Within HSE06+D3, C<sub>4</sub>H<sub>8</sub>N<sub>2</sub>O<sub>4</sub> (C2/m, no. 12) is found to have a theoretical band gap of 4.43 eV.
SbCl<sub>5</sub> (P6<sub>3</sub>/mmc, no. 194) was studied in rev-vdW-DF2, where its electron effective mass equals 0.41 electron masses.
Within PBEsol+DMFT, MgAuNb (P6<sub>3</sub>/mmc, no. 194) is found to have a largest lasting moment of a d shell in the paramagnet of 0.345 μB, a largest instantaneous moment of a d shell of 1.864 μB and a mass enhancement of the quasiparticles of 1.236.
SnInCd<sub>2</sub> (P2<sub>1</sub>/m, no. 11) (fixed Ag<sub>2</sub>InSn cell) was studied in rMS-RPBEl, where its theoretical band gap equals 0.00 eV.
Within PBEsol, InAg<sub>4</sub>Pt (P-6m2, no. 187) is found to have a density of 11.90 g/cm³, a mean distance to the nearest neighbour of 2.694 Å, a lattice constant a of 4.640 Å, a lattice constant c of 5.551 Å and a mean distance from the Ag site to its first shell of neighbours of 2.938 Å.
Hg<sub>4</sub>Pb<sub>2</sub>SSe<sub>5</sub> (P3m1, no. 156) was studied in WC, where its volume equals 31.0 Å³ per atom.
Within PBEsol, Al<sub>3</sub>In<sub>2</sub>N<sub>5</sub> (C2/m, no. 12) ((001) biaxial strain, ε = +2%) is found to have a hole mass (harmonic mean over directions) of 0.587 m_e, an energy relative to the unstrained cell of 9.357 meV/atom and a mean in-plane stress, positive in tension of 7.286 GPa.
Zr4NO (I41md) (-3% uniaxial strain along [001]) was studied in SCAN+rVV10 (remark: doubtful: the average over energy may be far from the value at the Fermi level itself, and can even change the other way), where its density of states within about 0.4 eV of the Fermi level equals 0.469 states/eV per atom.
Within PET-OMAD-S (machine-learned potential), RhPd8 (I4/mmm) (+1.5% biaxial strain in the (001) plane) is found to have a volume of 14.5 Å³ per atom.
Within SevenNet-0 (machine-learned potential), PuSe (Pm-3m, no. 221) is found to have a volume of 23.3 Å³ per atom. As measured, PuSe (Fm-3m) has a volume of 24.05 Å³/atom (diffraction).
Within HSE06, Ir<sub>5</sub>Ta<sub>4</sub>P<sub>5</sub> (I-4, no. 82) (at a pressure of 2 GPa) is found to have a change in volume of -0.991 %.
C12H12N2Te2 (P-1) (at 4 GPa) was studied in HSE06+D3(BJ) (remark: doubtful: the cell isn't fully relaxed), where its theoretical smallest direct gap equals 1.842 eV and its hole mass (harmonic mean over directions) equals 0.805 m_e.
Within vdW-DF2, WMoSSe3 (P21/m) is found to have a hole mass (harmonic mean over directions) of 1.029 m_e.
NbInF<sub>8</sub> (Amm2, no. 38) was studied in evGW0@r²SCAN, where its theoretical smallest direct gap equals 8.369 eV and its median energy of the optical transitions equals 15.57 eV.
Ga7As4Sb3 (R3) was studied in r2SCAN, where its theoretical smallest direct gap equals 0.611 eV.
Pb<sub>2</sub>ZnFeO<sub>6</sub> (R3, no. 146) (fixed FeZnSn<sub>2</sub>O<sub>6</sub> cell) was studied in PBEsol, where its density of states within about 0.2 eV of the Fermi level equals 0.408 states/eV per atom, its spin polarisation near the Fermi level equals -37.63 % and its largest spin moment on one atom equals 1.655 μB.